Computed values

| compound | space group | system | method | calculated bandgap [eV] | observed |
|---|---|---|---|---|---|
| Nb6Mn7 | R-3m | (10-11) surface, 8.2 Å film | DFT-PBEsol | 0.0 | - |
| h-BN | - | 2D sheet, thickness of 2 layers | DFT (LDA) | 4.3 | BN (hexagonal, P63/mmc): band gap 5.9 eV (monolayer, 298 K, approximate value) |
| InPdTi(10-10) | P63/mmc | film thickness 16.0 Å | hybrid DFT (HSE06) | 0.0 | - |
| Al2S2Se | C2/m | 2D sheet, thickness of 4 layers | rVV10 | 2.1 | - |
| Y3PdZn3Si2 | P-62m | (10-10) surface, 17.6 Å film | r2SCAN+SOC | 0.0 | - |
| CdGeO3 perovskite | - | - | hybrid DFT (HSE06) | 3.0 | - |
| La4CoBi2 | I4/mmm | (100) surface, 12.4 Å film | hybrid DFT (HSE06) | 0.0 | - |
| Sc2RuCo | Fm-3m | (110) surface, 8.8 Å film | HSE12s | 0.0 | - |
| CaYPt2 | P4/mmm | - | HISS+SOC | 0.0 | - |
| AlCl6Fr2K | Fm-3m | - | N12-SX | 6.1 | - |
| C4Hf5N(100) | C2/m | film thickness 4.7 Å | DFT (r2SCAN) | 0.0 | - |
| SiV5(010) | Cmmm | film thickness 6.1 Å | HSE12s | 0.0 | - |
| O5RuW(100) | Pmma | film thickness 3.8 Å | PBEsol+DMFT | 0.0 | - |
| BaFeO5Sr2(010) | Immm | film thickness 11.7 Å | hybrid DFT (HSE06) | 0.0 | - |
| ordered Mg0.25Zn0.75O(100) | I4/mmm | film thickness 6.4 Å | hybrid DFT (HSE06) | 2.6 | Mg0.25Zn0.75O (alloy, wurtzite, P63mc): band gap 3.8 eV (film, 300 K, optical absorption) |
| ordered Cs0.5Rb0.5Ag3TeS | Cm | - | hybrid DFT (HSE06) | 2.6 | - |